{"formula": "Sc-Fe-Al-Ga compound Sc2FeAl4Ga2", "sg": "I4/mmm", "xc": "revTPSS", "energy of formation [eV per atom]": -0.45}
{"formula": "Pb2SnTiO6 (lead tin titanium oxide)", "sg": "R3m", "xc": "DFT-r2SCAN", "hole mass (harmonic mean over directions) [m_e]": 0.771, "energy relative to the Fm-3m structure [meV/atom]": -10.06}
{"formula": "La-Pt compound La2Pt", "sg": "Pnma", "xc": "PET-MAD-S 1.6 (machine-learned potential)", "energy of formation [eV per atom]": -0.90}
{"formula": "HfNbS3Te", "sg": "P3m1", "case": "+1.5% uniaxial strain along [1-100]", "xc": "vdW-DF-cx", "density of states within about 0.2 eV of the Fermi level [states/eV per atom]": 0.550}
{"formula": "Mg2CrN3 (magnesium chromium nitride)", "sg": "C2/c", "case": "on the lattice of Mg2WN3", "xc": "DFT-r2SCAN", "net moment [μB per atom]": 0.17}
{"formula": "CdAlCl5 (cadmium aluminum chloride)", "sg": "Immm", "xc": "DFT-r2SCAN", "volume [Å³ per atom]": 24.8}
{"formula": "Co6NiGe4 (cobalt nickel germanide)", "sg": "P3m1", "xc": "optB86b-vdW", "volume [Å³ per atom]": 12.2}
{"formula": "Pt-Cu compound Pt5Cu7", "sg": "Cmmm", "case": "on the lattice of Ni5Cu7", "xc": "HSE12s", "theoretical band gap [eV]": 0.00}
{"formula": "Ti4Ru2CoCu", "sg": "Amm2", "xc": "DFT-PBEsol", "volume [Å³ per atom]": 13.7}
{"formula": "K3Ag2AuAs2 (potassium silver gold arsenide)", "sg": "P1", "xc": "DFT-PBEsol", "hole mass (harmonic mean over directions) [m_e]": 0.411, "energy relative to the C2/m order [meV/atom]": 1.447}
{"formula": "Ni5InP (nickel indium phosphide)", "sg": "P4/mmm", "xc": "DFT-HSE06", "theoretical band gap [eV]": 0.00}
{"formula": "GeMg2O4Sn", "sg": "Cm", "xc": "HSE06@PBE", "theoretical band gap [eV]": 2.81}
{"formula": "Ag-Cd compound Ag3Cd", "sg": "Pm-3m", "xc": "DFT-PBEsol", "density [g/cm³]": 10.43, "mean distance to the nearest neighbour [Å]": 2.906, "lattice constant a [Å]": 4.110, "mean distance from the Cd site to its 12 nearest neighbours [Å]": 2.906}
{"formula": "C6H4S4", "sg": "P-1", "case": "at 3 GPa", "xc": "r²SCAN+D3(BJ)", "theoretical band gap [eV]": 1.54}
{"formula": "Pb2SSe", "sg": "Pmn21", "xc": "DFT-PBEsol", "theoretical smallest direct gap [eV]": 0.165, "measured": "PbS0.5Se0.5 (alloy, Fm-3m): band gap 0.33 eV (300 K)"}
{"formula": "Hf3PtS2Se6", "sg": "P2/m", "case": "+0.5% uniaxial strain along [010]", "xc": "rev-vdW-DF2", "volume [Å³ per atom]": 23.5}
{"formula": "Pu-In compound PuIn2", "sg": "Cmmm", "xc": "DFT-PBEsol", "remark": "not the ground state", "volume [Å³ per atom]": 23.5}
{"formula": "Ti-Ni-Ag-Al compound TiNiAgAl", "sg": "F-43m", "xc": "vdW-DF3-opt1", "density of states within about 0.2 eV of the Fermi level [states/eV per atom]": 0.572, "mean Fermi velocity [10⁵ m/s]": 2.266}
{"formula": "Sr2CaRuO6 (strontium calcium ruthenium oxide)", "sg": "I4/m", "case": "-0.8% biaxial strain in the (001) plane", "xc": "PBEsol+DMFT", "theoretical band gap [eV]": 0.00}
{"formula": "K2CdGe (potassium cadmium germanide)", "sg": "Cmcm", "case": "at 3 GPa", "xc": "r²SCAN50", "theoretical smallest direct gap [eV]": 2.440}
{"formula": "As4Ir4SeTe3", "sg": "R3", "xc": "DFT-r2SCAN", "energy of formation [eV per atom]": -0.53}
{"formula": "As2F12Zn", "sg": "P-1", "case": "at 6 GPa", "xc": "r²SCAN+D3(BJ)", "mean electron mass [electron masses]": 0.72}
{"formula": "Cl5N2P", "sg": "P1", "xc": "HSE06+D3", "volume [Å³ per atom]": 28.9}
{"formula": "Sc-Zr-Ru-In compound ScZrRuIn", "sg": "P4mm", "xc": "WC", "theoretical band gap [eV]": 0.00}